Simulation summary

DFT (r2SCAN) predicts that rhombohedral C18CuLu10Mn12 (R3m) has an enthalpy of formation of -0.26 eV/atom.

DD-r2SCANH with spin-orbit coupling gives tetragonal calcium arsenide (P-4m2) an offset of the lowest direct gap above the band gap computed with DD-r²SCANH of 0.00 eV.

DFT (r2SCAN) predicts that Sr2CaRhO6 (P21/c) has a theoretical density of 5.04 g/cm^3, a ΔE vs. competing phases of -32 meV atom⁻¹ and a cohesion energy of 5.05 eV/atom.

the learned potential PET-OMATPES, at its own relaxed structure and not DFT's predicts that Ba2NiO3 (Cmcm) has an equilibrium volume predicted by a machine-learned interatomic potential of 17.54 Å^3/atom, a formation energy from geometry optimization with a machine learning interatomic potential alone of -2.232 eV/atom and an energy above the hull after geometry optimization with a machine-learning force field alone of 107 meV atom⁻¹.

r2SCAN+D4 gives triclinic Ag4C3Li2O9 (P1) a volume of 11.4 Å^3/atom.

HSEsol predicts that PdTeCl (Pmmn) has a theoretical lowest direct bandgap of 1.32 eV, a theoretical Eg (with SOC) of 0.90 eV, a theoretical density of 5.61 g/cm^3 and a ΔE vs. competing phases of 22 meV atom⁻¹.

DFT (r2SCAN) gives Cs4Ni3AlO8 (P-4) a theoretical density of 5.14 g/cm^3, a ΔE vs. competing phases of 104 meV atom⁻¹ and a cohesion energy of 4.27 eV/atom.

HSE06+D3 predicts that monoclinic BeF4Ge (P2_1) has an enthalpy of formation of -2.73 eV/atom.

DFT (r2SCAN) gives triclinic Ga2Mn5NiO12 (P-1) a largest local moment of 4.19 μB, a saturation magnetization of 0.42 T and a magnetic energy difference ΔE = E_other − EFM (lowest-energy other order) of -41.1 meV per magnetic atom.

DFT-LDA gives tetragonal strontium metatantalate (P4/mmm) (compare: structure) a volume in the local-density approximation of 13.29 Å^3/atom and an E_f (LDA) of -3.345 eV/atom. Experiment gives SrTa2O6 (Pnma) a volume of 13.12 Å³/atom (diffraction).

DFT (r2SCAN) gives orthorhombic AsCrFe (Pnma) an enthalpy of formation of -0.16 eV/atom.

DFT (r2SCAN) predicts that tetragonal divanadium hydride (P-4m2) has a volume of 9.7 Å^3/atom.

r2SCAN+rVV10 predicts that cubic radium chloride (Fm-3m) has a volume of 34.8 Å^3/atom.

a learned potential, at 300 K with vibrations, on a structure that the potential relaxed and DFT didn't predicts that La2SmNb3O12 (I41/amd) has a MLIP atomic volume at 300 K with phonon contributions of 16.00 Å^3/atom.

DFT (r2SCAN) predicts that orthorhombic B5CoTaV (Cmcm) (remark: the magnetic order is undecided) has a largest local moment of 0.50 μB, a saturation magnetization of 0.00 T, a Fermi-level spin polarization magnitude of 0.0 % and a magnetic energy difference ΔE = E_other − EFM (lowest-energy other order) of -3 meV per magnetic atom.

hybrid DFT (HSE06) gives orthorhombic Cs2F6Th (Imm2) a total magnetic moment per atom of 0.00 μB per atom.